Simulation summary

At the DFT-PBEsol level, Li6BiSb (Pmmn) (2 + 2 superlattice) shows a calculated energy gap of 0.48 eV.
According to DFT-PBEsol, BaSbAsO$_6$ (No. 149) (8 GPa) has a calculated energy gap of 3.47 eV.
Experimentally, CdZn3O4 (alloy, P63mc) has a band gap of 2.46 eV (film, near-band-edge luminescence). According to revTPSS, CdZn3O4 (P-4m2) has a calculated energy gap of 0.17 eV.
According to DFT-HSE06, BaNi$_2$Cd (No. 166) (at the lattice parameters of BaRh$_2$Cd) has a calculated energy gap of 0.00 eV.
At the DFT-HSE06 level, Mg$_2$NbPd$_3$ (No. 123) (biaxial ε$_∥$ = -1%, (100) plane) shows a calculated energy gap of 0.00 eV.
According to BEEF-vdW, Ti$_2$GeSi$_3$ (No. 25) has a calculated energy gap of 0.00 eV.
According to DD-r2SCANH, InGaAlSb$_3$ (No. 44) has a calculated energy gap of 0.89 eV.
At the DFT-HSE06 level, ZrV$_2$O$_4$ (No. 74) (at the lattice parameters of TiV$_2$O$_4$) shows a calculated energy gap of 2.12 eV.
At the HISS level, Y$_2$Ru$_2$Ga (No. 71) shows a calculated energy gap of 0.00 eV.
According to DFT-r2SCAN, CsSiS$_3$ (No. 2) (-0.75% axial strain in the [100] direction) has a calculated energy gap of 2.64 eV.
When unstrained NaSbSe2 (Fm-3m) is measured, the band gap is 1.3 eV (298 K, approximate). According to GLLB-SC, NaSbSe$_2$ (No. 166) (+1.5% biaxial strain parallel to (11$\bar{2}$0), zero out-of-plane strain) has a calculated energy gap of 1.35 eV.
According to WC, ZrTiRu (No. 107) has a calculated energy gap of 0.00 eV.
According to DFT-HSE06, Fe$_3$N$_2$ (No. 139) (remark: not the ground state) has a calculated energy gap of 0.00 eV.
Experimentally, ZnSe (cubic, F-43m) has a band gap of 2.67 eV (300 K). According to DFT-HSE06, zinc monoselenide (No. 194) (remark: doubtful) has a calculated energy gap of 0.49 eV.
In experiments on unstrained YCuO2 (phase not stated), the optical gap is 3.5 eV. At the DFT-HSE06 level, delafossite YCuO$_2$ (No. 166) (biaxial ε$_∥$ = -1%, (11$\bar{2}$0) plane) shows a calculated energy gap of 3.86 eV.
Measurements on unstrained B (β-rhombohedral, R-3m) find a band gap of 1.56 eV (intrinsic, approximate). At the DFT-HSE06 level, α-rhombohedral elemental boron (+2.4% biaxial strain parallel to (0001), zero out-of-plane strain) shows a calculated energy gap of 2.48 eV.
At the DFT-HSE06 level, AlBiS$_2$ (No. 15) shows a calculated energy gap of 0.00 eV.
At the DFT-HSE06 level, LaIn$_2$Al (No. 123) shows a calculated energy gap of 0.00 eV.
At the WC level, Al2PSb (R3m) (+2.4% biaxial strain in the (0001) plane, other dimensions held) shows a calculated energy gap of 0.22 eV.
According to DFT-PBEsol, Ge$_4$S$_3$Se (No. 139) has a calculated energy gap of 0.00 eV.
At the DFT (LDA) level, B$_3$As$_2$Sb (No. 44) shows a calculated energy gap of 0.76 eV.
According to DFT-HSE06, Ti$_2$YS (No. 160) (at the lattice parameters of Ti$_2$InS) has a calculated energy gap of 0.00 eV.
At the DFT-HSE06 level, MgCdTe$_2$ (No. 115) (biaxial ε$_∥$ = +3%, (001) plane) shows a calculated energy gap of 2.11 eV.
At the DFT (LDA) level, CdHg$_2$Zn$_2$S$_5$ (No. 160) shows a calculated energy gap of 0.22 eV.
At the HISS level, Rh$_2$In$_3$ (No. 164) (-0.8% axial strain in the [0001] direction) shows a calculated energy gap of 0.00 eV.
At the DFT-r2SCAN level, ZrNiCuAl (No. 187) shows a calculated energy gap of 0.00 eV.
According to DFT-HSE06, GaAl2N2P (P3m1) (-1.5% uniaxial strain along [11-20]) has a calculated energy gap of 0.00 eV.
According to DFT-PBEsol, KBiSeTe (No. 160) has a calculated energy gap of 1.17 eV.
According to M08-SO, MgTlO$_6$I (No. 149) (4 GPa) has a calculated energy gap of 5.15 eV.
In the lab, GaN (F-43m) shows a band gap of 3.28 eV (zincblende, 0 K). At the DFT-r2SCAN level, zinc-blende GaN (F-43m) shows a calculated energy gap of 2.17 eV.
At the DFT-PBEsol level, Mg3CdO4 (C2/m) (on the lattice of Mg3ZnO4) shows a calculated energy gap of 2.80 eV.
At the DFT-r2SCAN level, Hf$_2$TiZr$_6$Ag$_3$ (No. 65) (biaxial ε$_∥$ = +3%, (001) plane) shows a calculated energy gap of 0.00 eV.